First-principles data

| Formula | Space group | System | Theory | Remark | Result | experiment |
|---|---|---|---|---|---|---|
| HfSiO4 | #65 | - | vdW-DF | - | ΔHf -3.2 eV/atom | HfSiO4 (I41/amd): formation enthalpy -2050 kJ/mol (powder, 298 K, drop solution calorimetry) |
| MnHgVO4 | Cmcm | - | r2SCAN meta-GGA | - | largest on-site spin moment 4.510 μB | - |
| NbMnCo | #38 | - | DFT (PBE) | - | ΔHf -0.2 eV/atom | - |
| VWO5 | I4mm | - | DFT (PBE) | - | density of states N(E) averaged over approximately EF ± 0.2 eV 0.332 states/eV per atom | - |
| ilmenite-type MnGeO3 | - | - | DFT (PBEsol) | - | largest on-site spin moment 4.377 μB | ordered moment 4.6 μB (for Mn, at 4.2 K, by neutron diffraction, on a powder) |
| CoPtPdNi | Pm | +1% biaxial strain in the (001) plane | DFT (PBE) | - | density of states N(E) averaged over approximately EF ± 0.2 eV 1.240 states/eV per atom; spin polarisation near the Fermi level -65.57 %; largest on-site spin moment 1.963 μB | - |
| K4AgAuBi2 | C2/m | - | PBE+D3(BJ) | - | atomic volume 34 Å³/atom | - |
| O3-NaCrO2 | - | uniaxially strained by -3% along [1-100] | DFT (PBEsol) | not the ground state; without LO-TO splitting | highest optical phonon frequency at Γ 561 1/cm | - |
| In3GaAl4O12 | R3 | - | SevenNet-l3i5 (machine-learned potential) | - | atomic volume 10 Å³/atom | - |
| Ge2As2Te5 | #164 | +0.8% (0001) biaxial strain | rev-vdW-DF2 | - | atomic volume 28 Å³/atom | - |
| WSSe | - | sheet, +0.8% biaxial strain in its plane | GLLB-SC | - | theoretical minimum direct energy gap 2.104 eV | - |
| ordered Sn0.5Ge0.5O | #8 | - | DFT-LDA | - | orientationally averaged effective hole mass (harmonic average) 1.046 m_0 | - |
| ordered In0.5Ga0.5N | #156 | +2% biaxial (0001) strain at constant perpendicular cell length | GFN1-xTB (tight binding) | - | lowest optical-branch frequency at the BZ center (negative for an imaginary mode) 79.83 1/cm | - |
| TlSbSTe | Pmm2 | - | PET-OMat-S (machine-learned potential) | doubtful: it includes the strain energy of another functional's geometry | ΔHf -0.1 eV/atom | - |
| Sb2Se2Te | - | 2D form, in-plane strain: +3%, biaxial | DFT (PBE) | doubtful | ionization energy 5.2 eV | - |
| NbFeZn2 | #123 | - | DFT (PBEsol) | - | density of states N(E) averaged over approximately EF ± 0.2 eV 0.551 states/eV per atom; Fermi velocity averaged over the Fermi surface 4.144 10⁵ m/s; spin polarisation near the Fermi level -16.81 %; largest on-site spin moment 2.444 μB | - |
| ordered Ba0.5Ca0.5TiO3 | #121 | - | DFT-LDA | doubtful | orientationally averaged effective hole mass (harmonic average) 1.163 m_0 | - |
| MnS | #166 | -1.5% (10-10) biaxial strain | CHGNet 0.3.0 (machine-learned potential) | - | strain-induced change in total energy 2.677 meV/atom; mean in-plane normal stress in the tension-positive convention -1.276 GPa | - |
| Al5InN6 | #164 | - | DFT (PBE) | - | theoretical VBM–CBM gap 3.2 eV | - |
| Hf3ZrO8 | Pmm2 | +0.5% uniaxial strain along [001] | DFT-LDA | - | atomic volume 11 Å³/atom | - |
| β-Si3N4 | #176 | uniaxially strained by -0.8% along [0001] | HSE06@PBE | - | theoretical VBM–CBM gap 5.9 eV | unstrained Si3N4 (amorphous): band gap 5.0 eV (298 K) |
| ZnTe | P63mc | +1.5% uniaxial strain along [11-20], other dimensions held | DFT (PBE) | - | orientationally averaged effective hole mass (harmonic average) 0.202 m_0; strain-induced change in total energy 1.320 meV/atom; applied uniaxial stress (σ > 0 for tension) 0.951 GPa | unstrained ZnTe (zinc blende, F-43m): hole mass 0.6 m_e (single value) |
| Y2GeSiO7 | #8 | uniaxially strained by +1.5% along [001] | HSE06@PBE | - | theoretical minimum direct energy gap 6.167 eV | - |
| ordered W0.5Mo0.5Pt | #25 | - | r2SCAN meta-GGA | - | ΔHf -0.3 eV/atom | - |
| ordered In0.4Ga0.2Al0.4P | #44 | - | DFT-LDA | - | ΔHf -0.4 eV/atom | - |
| PbZnSSe | R3m | - | DFT-LDA | - | mean electronic dielectric constant ε∞ 9.310; polarization-averaged long-wavelength refractive index 3.051 | - |
| ordered Sn0.5Ge0.5Bi2Se4 | - | 2D form | HSE06 hybrid DFT | - | theoretical VBM–CBM gap 0.2 eV | - |
| ordered BaHf0.25Zr0.25Ti0.5O3 | #38 | +2% (100) biaxial strain | r2SCAN meta-GGA | - | average electron effective mass 0.91 m_0 | - |
| GaAl2N3 | P3m1 | -1% biaxial strain in the (0001) plane | DFT (PBE) | - | ε⊥ (normal to the (0001) plane) 0.498 % | - |
| GeAsSe | - | 2D form, in-plane strain: +2%, biaxial | PET-MAD-S 1.6+D3(BJ) (machine-learned potential) | without LO-TO splitting | highest optical phonon frequency at Γ 306 1/cm | - |
| SiO2 | #139 | pressure: 12 GPa | PBE+D3 | - | orientationally averaged effective hole mass (harmonic average) 1.655 m_0 | - |
| Ni3Fe | Fm-3m | - | DFT (PBEsol) | doubtful | density of states N(E) averaged over approximately EF ± 0.2 eV 0.945 states/eV per atom; spin polarisation near the Fermi level -48.25 % | - |